Computed values

r2SCAN predicts that Ti$_{2}$Ge$_{3}$ (Immm) has a shear modulus of 74 GPa and a Young's modulus of 185 GPa.
r2SCAN+U+rVV10 gives Mn2NbS6 (C2/m) a barrier to sliding of 2.48 meV/Å² and a barrier to sliding, at the harder gap if there are two of 2.49 meV/Å².
r2SCAN+rVV10 gives neutral v$_{\mathrm{Pb}}$ in Tl$_{2}$PbHfSe$_{4}$ (C2/c) (Pb-rich growth conditions) a formation energy of 1.7 eV.
r2SCAN predicts that the (100) Ti$_{4}$TaIr surface (P4/mmm) has a work function of 3.3 eV.
r2SCAN+rVV10 gives Pd$_{5}$Se$_{8}$ (F-43m) a formation energy of -0.3 eV per atom.
r2SCAN gives ScNi$_{31}$ (I4/mmm) a bulk modulus of 205 GPa.
r2SCAN+rVV10 gives ordered Hg$_{0.2}$Cd$_{0.8}$S (R3m) a volume of 25 Å³ per atom.
r2SCAN predicts that Ti$_{3}$IrO (I4/mcm) (remark: the magnetic order is undecided) has a largest atomic moment of 0.15 μB, a magnetisation of 0.00 T, a size of the spin polarisation at Fermi level of 0.00 % and a lead of parallel spins over the best other order of 0.0 meV per magnetic atom.
r2SCAN+rVV10 gives CoThCl (R-3m) a bulk modulus of 43 GPa.
r2SCANh gives Sr$_{16}$SnGe$_{15}$O$_{48}$ (Fm-3m) a magnetic moment of 0.0 μB per atom.
r2SCAN gives the (213) Mg$_{4}$HgCd$_{11}$Te$_{16}$ surface (I-42m) a surface energy of 0.4 J/m².
Experimentally, ScNi5 (P6/mmm) has a volume of 12.34 Å³/atom (diffraction). r2SCAN predicts that ScNi$_{5}$ (F-43m) has a volume of 12 Å³ per atom.
r2SCAN+rVV10 gives Ta3Al2N (P4132) a density of 11.88 g/cm³, an energy above competing phases of -6 meV/atom, a cohesive energy of 6.96 eV/atom and a states at Fermi level of 0.26 per eV per atom.
r2SCAN+rVV10 gives ordered Ga$_{0.2}$Al$_{0.8}$Sb (Imm2) a flatness of the equilibrium shape of 1.04.
r2SCAN gives Mg$_{3}$Al$_{4}$Hf(HPO$_{4}$)$_{4}$(PO$_{4}$)$_{4}$·8H$_{2}$O (P1) a formation energy of -2.1 eV per atom.
r2SCAN+rVV10 gives SmGaTe$_{2}$ (P2$_{1}$/m) a density of 7.18 g/cm³ and an energy above competing phases of 26 meV/atom.
Experiment gives Mg3BN3 (P63/mmc) a volume of 12.46 Å³/atom (diffraction). r2SCAN+rVV10 gives Mg3BN3 (P63/mmc) a volume of 12 Å³ per atom.
HSE06 gives CaNd$_{2}$Te$_{4}$ (I-42d) (remark: 4f levels left out) a computed band gap of 1.7 eV.
r2SCAN predicts that Y$_{2}$GeAs (Cmcm) has a density of 5.65 g/cm³, an energy above competing phases of 18 meV/atom, a cohesive energy of 5.13 eV/atom and a states at Fermi level of 0.32 per eV per atom.
HSE06+D3 gives Dy$_{2}$Te$_{4}$SO$_{14}$ (P-1) a density of 6.23 g/cm³ and an energy above competing phases of -9 meV/atom.
PBEsol gives Y$_{2}$SbS (Pnma) a bulk modulus of 77 GPa.
r2SCAN gives Sc$_{7}$SbS$_{5}$ (Cmcm) a shear modulus of 50 GPa and a Young's modulus of 128 GPa.
HSE06 gives ZnSc$_{2}$O$_{4}$ (Fd-3m) a computed least direct gap of 4.88 eV.
DD-RSH-CAM with spin-orbit coupling predicts that pyrite-type MgTe2 (Pa-3) has a computed excess of the least direct gap over the band gap by DD-RSH-CAM of 0.00 eV.